First-principles data

Al2Si (#11), NM calculation | r2SCAN | mean atomic volume: 17.9 Å3/atom
CdGaAsO (#3) | r2SCAN+rVV10 | mass density: 6.00 g/cm3 | formation energy with respect to competing phases: 164 meV atom⁻¹ | cohesive energy per atom: 3.44 eV atom⁻¹ | electronic density of states at the Fermi level N(E_F): 0.02 per eV per atom
Pd10In7 (P-31m) | r2SCAN | formation energy: -0.52 eV atom⁻¹
α-Y2TiO5 | r2SCAN+rVV10 | mean atomic volume: 12.8 Å3/atom
Rh2ZrS5 (#12) | r2SCAN+rVV10 | formation energy: -1.02 eV atom⁻¹
aluminium phosphate (#14) | HSE06 | theoretical direct band gap: 7.47 eV
iron (#194) | r2SCAN | mean atomic volume: 12.2 Å3/atom [experiment: Fe (Im-3m): volume 11.77 Å³/atom (300 K, diffraction)]
BAsO3Se (#146) | r2SCAN+rVV10 | theoretical direct band gap: 2.64 eV